DFT results

With r2SCAN+rVV10, we obtain for NH4MnF3 in P-43m a net magnetic moment μ of 0.00 μB per atom.

With r2SCAN+U, we obtain for Fe3VO6 in Ima2 a net magnetic moment μ of 0.00 μB per atom.

With HSE, we obtain for Au3K3Sb2 in R-3m, rhombohedral a calculated direct band gap of 1.55 eV.

With r2SCAN+rVV10, we obtain for Tc2LaNaO6 in Pmn21, orthorhombic a maximum on-site magnetic moment of 1.47 Bohr magnetons, a magnetization of 0.00 T and an energy of the lowest non-ferromagnetic order relative to the ferromagnetic state of -309 meV per magnetic atom.

With GGA-PBE, we obtain for Tl3Lu in Pm-3m, cubic a theoretical density of 12.14 g/cm3, an energy above the convex hull of competing phases of 11 meV per atom, a cohesive energy of 2.66 eV/atom and a N(EF) of 0.58 per eV per atom.

With r²SCAN, we obtain for YRhSi in P4/nmm a formation energy from the elements of -1.07 eV/atom.

With HSE, we obtain for AgFe2GaTe4 in I-42m a calculated band gap Eg of 1.90 eV.

Calculations on Sc2Pt5In4 in P4/mmm with r²SCAN yield a net magnetic moment μ of 0.00 μB per atom.

With r²SCAN, we obtain for Rh2NaB2 in C2/m, monoclinic (NSP calculation) an average volume per atom of 14.4 Å3/atom.

With r2SCAN+U+rVV10, we obtain for V2TiCl6 in P-31c, trigonal a calculated band gap Eg of 2.04 eV.

Experiment gives Bi2Te3 (R-3m) a volume of 33.87 Å³/atom (diffraction). Calculations on alpha-bismuth(III) telluride (NSP calculation) with r2SCAN+rVV10 yield an average volume per atom of 35.1 Å3/atom.

With r²SCAN, we obtain for Fe5Na3O8 in P-4, tetragonal an average volume per atom of 12.7 Å3/atom.

Calculations on cubic perovskite VBaO3 with r²SCAN yield a compression modulus of 187 GPa.

With r2SCAN+rVV10, we obtain for Li7N2Br in R-3m an average volume per atom of 12.4 Å3/atom.

Measurements on CaCl2 (Pnnm) find a band gap of 10.5 eV (single crystal, XPS and quantum yield). With DD-r2SCANH, we obtain for orthorhombic calcium dichloride in Pnnm, orthorhombic a calculated band gap Eg of 9.10 eV.

Calculations on TaSr2TlO6 in C2/m, monoclinic with r2SCANh yield an average volume per atom of 13.9 Å3/atom.

With r²SCAN, we obtain for K3Au5Si2 in P-3m1 an average volume per atom of 25.8 Å3/atom.

With r²SCAN, we obtain for GaLa2Ge2 in P4/mbm, tetragonal a formation energy from the elements of -0.80 eV/atom.

With r2SCAN+rVV10, we obtain for Sn2Bi2Se2S3 in P-3m1, trigonal (orbitals: Bi S Se Sn) a calculated minimum vertical gap of the isolated monolayer minus its band gap of 0.10 eV, an ionisation energy of a free-standing layer of 5.46 eV, a vacuum level difference across the freestanding monolayer of 0.00 eV, a calculated band gap increase from bulk to freestanding monolayer of 0.19 eV and a net magnetic moment per unit area of a freestanding monolayer of 0 μB per nm².

With r²SCAN, we obtain for CsAlMo2O8 in P-3 a calculated direct band gap of 4.64 eV.

With r2SCAN+U, we obtain for FeMnCs2O4 in I-4, tetragonal an average volume per atom of 18.1 Å3/atom.

Calculations on Ca3Cu3Si4 in Cmcm with r²SCAN yield a theoretical density of 3.70 g/cm3, an energy above the convex hull of competing phases of 11 meV per atom, a cohesive energy of 4.13 eV/atom and a N(EF) of 0.39 per eV per atom.

With r²SCAN, we obtain for Li2B2Se5 in C2/c, monoclinic a net magnetic moment μ of 0.00 μB per atom.

With r2SCAN+rVV10, we obtain for Au2CsI3 in Cmcm, orthorhombic an average volume per atom of 38.0 Å3/atom.